Calculated properties

Calculations on MgLa$_2$ZrO$_6$ in R-3 with hybrid DFT (HSE06) yield a volume per atom of 13.1 Å3/atom. Calculations on InBN$_2$ in P-4m2 ((110) plane strained biaxially by +0.75%) with r2SCAN+rVV10 yield a volume per atom of 10.0 Å3/atom. With r2SCAN+SOC, we obtain for CaPbC$_4$N$_4$S$_4$ in C2 a volume per atom of 18.2 Å3/atom. With DFT-PBEsol, we obtain for ZrNbTi2Ge2 in I4mm a volume per atom of 16.7 Å3/atom. With r2SCAN+D3(BJ), we obtain for Ca2Al2O5 in Ima2 a volume per atom of 11.2 Å3/atom. Calculations on NiSn$_2$ in Fm-3m with OFR2 yield a volume per atom of 19.8 Å3/atom. Calculations on CuPS in Pnma with AM05 yield a volume per atom of 17.1 Å3/atom. With rSCAN, we obtain for Ru$_3$Co$_2$Al$_5$ in P4/mmm a volume per atom of 12.5 Å3/atom. With hybrid DFT (HSE06), we obtain for Ta$_2$MnFeRu$_4$ in I4/mmm a volume per atom of 14.6 Å3/atom. Calculations on RuSi (ruthenium monosilicide) in Immm with rev-vdW-DF2 yield a volume per atom of 13.4 Å3/atom. Calculations on Y2C electride in R-3m with DFT (r2SCAN) yield a volume per atom of 23.2 Å3/atom. Measurements on it find a volume of 22.71 Å³/atom (diffraction). Calculations on GaAl$_2$P$_2$As in I-4m2 (+4.5% strain applied along the [110] axis) with GFN1-xTB (tight binding) yield a volume per atom of 22.1 Å3/atom.